DFT results

Task: estimate the vdW-DF-C09 result for barium antimonate [No. 123] (-2% isotropic strain within the (001) plane).
Answer: density of states within about 0.2 eV of the Fermi level 0.318 states/eV per atom, energy relative to the unstrained cell 10.40 meV/atom and mean in-plane stress, positive in tension -5.661 GPa

Q: What does PBEsol give for MoPt2-type VPt2 [No. 71]?
A: The density of states within about 0.2 eV of the Fermi level is 0.677 states/eV per atom and the mean Fermi velocity is 4.701 10⁵ m/s.

Q: What does SG4 give for SrLa2Cu [No. 99] (in the SrLa2Ag lattice)?
A: The density of states within about 0.2 eV of the Fermi level is 1.192 states/eV per atom and the mean Fermi velocity is 2.474 10⁵ m/s.

Task: estimate the AM05 result for CaCu2GaSi [No. 107] (in the CaRh2GaSi lattice).
Answer: density of states within about 0.2 eV of the Fermi level 0.421 states/eV per atom

Task: estimate the GAM result for ZnZr3N [No. 47].
Answer: density of states within about 0.2 eV of the Fermi level 0.599 states/eV per atom

Q: What does HSE06 give for ordered Si0.5Sn0.5 [No. 156]?
A: The density of states within about 0.2 eV of the Fermi level is 0.146 states/eV per atom.

Q: What does HSE06 give for Sr2ZnCd3Sn2Si2 [C2]?
A: The density of states within about 0.2 eV of the Fermi level is 0.201 states/eV per atom.

Q: What does optB88-vdW give for L10 CoPt [P4/mmm] (+2% uniaxial strain along [001])?
A: The density of states within about 0.2 eV of the Fermi level is 1.119 states/eV per atom, the mean Fermi velocity is 3.877 10⁵ m/s, the spin polarisation near the Fermi level is -63.86 %, the largest spin moment on one atom is 1.848 μB, the energy relative to the unstrained cell is 3.458 meV/atom and the uniaxial stress, positive in tension is 4.112 GPa.
In the lab, CoPt (P4/mmm) shows an ordered moment of 1.7 μB (for Co, on a powder).

Task: estimate the HSE06 result for PtB [I41/amd].
Answer: density of states within about 0.2 eV of the Fermi level 0.276 states/eV per atom

Task: estimate the r2SCAN+rVV10 result for Zr5Co [No. 123] ([100]–[001] shear strain: +3%).
Answer: density of states within about 0.2 eV of the Fermi level 1.050 states/eV per atom, energy relative to the unstrained cell 2.814 meV/atom and shear stress 1.448 GPa

Q: What does WC give for FePt2Ni [No. 123]?
A: The density of states within about 0.2 eV of the Fermi level is 0.876 states/eV per atom, the mean Fermi velocity is 3.437 10⁵ m/s, the spin polarisation near the Fermi level is -55.62 % and the largest spin moment on one atom is 3.058 μB.

Task: estimate the HSE06 result for AuZn5 [No. 189] (-1.5% (0001) biaxial strain, out-of-plane dimension fixed).
Answer: density of states within about 0.2 eV of the Fermi level 0.146 states/eV per atom, energy relative to the unstrained cell 4.525 meV/atom and mean in-plane stress, positive in tension -3.330 GPa

Task: estimate the HISS result for C15 ZrCo2 [Fd-3m] (-1.6% uniaxial strain along [001]).
Answer: density of states within about 0.2 eV of the Fermi level 0.635 states/eV per atom

Task: estimate the WC result for MgRh2Si [No. 225].
Answer: density of states within about 0.2 eV of the Fermi level 0.366 states/eV per atom and mean Fermi velocity 4.254 10⁵ m/s

Task: estimate the r2SCAN+SOC result for TaWNb2C4 [No. 156].
Answer: density of states within about 0.2 eV of the Fermi level 0.619 states/eV per atom

Q: What does MS-PBEl give for CaCuO2 [P4/mmm] (+1% uniaxial strain along [100])?
A: The density of states within about 0.2 eV of the Fermi level is 0.175 states/eV per atom, the mean Fermi velocity is 6.833 10⁵ m/s, the energy relative to the unstrained cell is 0.634 meV/atom and the uniaxial stress, positive in tension is 2.115 GPa.